Calculated properties

1. yttrium niobate (YNbO4) (#119), under uniaxial strain of +1% in the [110] direction: DFT (PBEsol) volume 14.6 Å³/atom; vs experiment: unstrained YNbO4 (C2/c): volume = 12.36 Å³/atom (diffraction)
2. SbB2N3 (#12): DFT (PBEsol) (remark: doubtful) volume 13.3 Å³/atom
3. GeSi2O6 (C222), +1.5% biaxial strain in the (001) plane: rigid-ion Morse (force field) volume 15.0 Å³/atom
4. TiPdSi2 (#26): PET-MAD-S 1.6 (machine-learned potential) volume 14.7 Å³/atom
5. CsW2N6 (#227), 7.5 GPa: PET-MAD-S 1.6 (machine-learned potential) volume 15.8 Å³/atom
6. ordered Ge0.5Si0.5O2 (#7), (001)-plane biaxial strain: -1.5%: DFT-LDA volume 14.1 Å³/atom
7. In2PAs (P3m1): DFT (PBE) volume 28.0 Å³/atom
8. CoNiGeSi (#4), (001)-plane biaxial strain: +0.8%: DFT (PBE) volume 12.0 Å³/atom